* Ag2CdSnTe3S in Cm: G0W0 with spin-orbit coupling computed energy band gap 0.47 eV
* In4SnSe4 in Pa-3: hybrid DFT (HSE06) computed energy band gap 1.72 eV; vs experimental value: band gap 1.6 eV (powder, diffuse reflectance UV-visible spectroscopy)
* scheelite-type KTcO4 in I41/a: hybrid DFT (HSE06) computed energy band gap 4.71 eV
* TbCuO2 (terbium copper oxide) in #166: DFT (r2SCAN) (remark: 4f levels left out) computed energy band gap 2.88 eV
* CsGd2Ag3Te5 (cesium gadolinium silver telluride) in #63: hybrid DFT (HSE06) computed energy band gap 1.66 eV
* thallium bismuth sulfide (TlBiS2) in #166: hybrid DFT (HSE06) computed energy band gap 0.98 eV; vs experimental value: band gap 0.4 eV
* olivine-type sodium tetrachlorozincate: G0W0 with spin-orbit coupling computed energy band gap 7.97 eV
* MgHg2Se2S in #36: hybrid DFT (HSE06) computed energy band gap 1.28 eV
* RbDyHgTe3 (rubidium dysprosium mercury telluride) in #63: hybrid DFT (HSE06) (remark: 4f levels left out) computed energy band gap 1.64 eV
* Tm4N3Se in R-3m: hybrid DFT (HSE06) (remark: 4f levels left out) computed energy band gap 0.00 eV
* LaY3Sc4O12 (lanthanum yttrium scandium oxide) in #6: DFT (r2SCAN) computed energy band gap 4.84 eV
* KLuMgSe3 (potassium lutetium magnesium selenide) in #63: DFT (r2SCAN) computed energy band gap 2.93 eV
* ZrSnO4 in Cmmm: hybrid DFT (HSE06) computed energy band gap 3.93 eV
* PbSi3Te4 in #221: hybrid DFT (HSE06) computed energy band gap 0.00 eV
* tantalum dioxide (TaO2) in #14: DFT (r2SCAN) computed energy band gap 0.28 eV; vs experimental value: TaO2 (P42/mnm): band gap 0.3 eV (film, spectroscopic ellipsometry)
* ZnTi6N4 in Cmcm: revTPSS computed energy band gap 0.00 eV
* K2ZrGe2O7 in C2/c: hybrid DFT (HSE06) computed energy band gap 5.95 eV
* zinc orthostannate (Zn2SnO4) in #148: hybrid DFT (HSE06) computed energy band gap 2.93 eV
* Ca2TmGaSe5 (calcium thulium gallium selenide) in #36: hybrid DFT (HSE06) (remark: 4f levels left out) computed energy band gap 2.32 eV
* MnGe2I6 in P-31m: hybrid DFT (HSE06) computed energy band gap 2.97 eV
* HgCd7Si8As4P12 in P1: r2SCANh computed energy band gap 1.97 eV
* cubic barium stannate in #221, start: r²SCAN: GW (G₀W₀@r2SCAN) computed energy band gap 3.11 eV; vs experimental value: band gap 3.1 eV (perovskite)
* tetracalcium phosphate (Ca4O(PO4)2): DFT (r2SCAN) computed energy band gap 5.13 eV
* Fe-Ni compound Fe2Ni3 in #139: r2SCAN+rVV10 computed energy band gap 0.00 eV